Calculated properties

PET-MAD-S 1.6 (machine-learned potential) gives trigonal Br₃KRb₂ (#164) an average volume per atom of 39.8 Å3/atom. MS2 gives orthorhombic Ag₂HgPbS₂Se₂ (#42) a density of states N(E) averaged over approximately E_F ± 0.2 eV of 0.127 states/eV per atom. DFT-LDA gives trigonal CGe₃ (#156) (remark: without LO-TO splitting) a top zone-centre optical mode of 618 cm⁻¹. MS1 predicts that rhombohedral CuLa (#166) (at the lattice parameters of SrCu) has a density of states N(E) averaged over approximately E_F ± 0.2 eV of 0.950 states/eV per atom. HSE06 hybrid DFT predicts that Fe2BC (Amm2) has a density of states N(E) averaged over approximately E_F ± 0.2 eV of 0.232 states/eV per atom, a spin polarization near the Fermi level of -20.93 % and a maximum spin magnetic moment on a single atom of 3.336 Bohr magnetons. PET-OMAD-S (machine-learned potential) predicts that tetragonal AgCu₂Pd₃ (#123) has an elastic stiffness constant C44 of 94.70 GPa, an isotropic Poisson ratio (VRH) of 0.380, an isotropic aggregate V_P of 4.372 km/s, a polycrystalline shear wave velocity of 1.921 km/s and a Debye temperature derived from elastic moduli of 268.8 K. optB88-vdW gives AlB2-type BaGa₂ (#191) a theoretical E_gap of 0.00 eV. r2SCAN meta-GGA gives monoclinic AgAu₂KSe₂ (#12) a hole effective mass m_h* harmonically averaged over directions of 0.474 m0. DFT-LDA gives tetragonal Ni₂RuW (#139) an average volume per atom of 12.1 Å3/atom. r2SCAN meta-GGA gives tetragonal Cu₂InTa₂ (#139) a ρλ figure of merit for c-axis transport of 11.32 10⁻¹⁶ Ω m². r2SCAN meta-GGA predicts that GaAl3Sb4 (Pmm2) has a static dielectric constant of 12.6. rVV10 predicts that InSe (C2/m) (-3% uniaxial strain along [001]) (remark: doubtful: it relaxed to a cell whose proportions differ from the given one's by over 8%; without LO-TO splitting) has a top zone-centre optical mode of 199 cm⁻¹. In experiments on unstrained InSe (gamma (layered), R3m), the highest zone-centre phonon is 227 cm⁻¹ (Raman).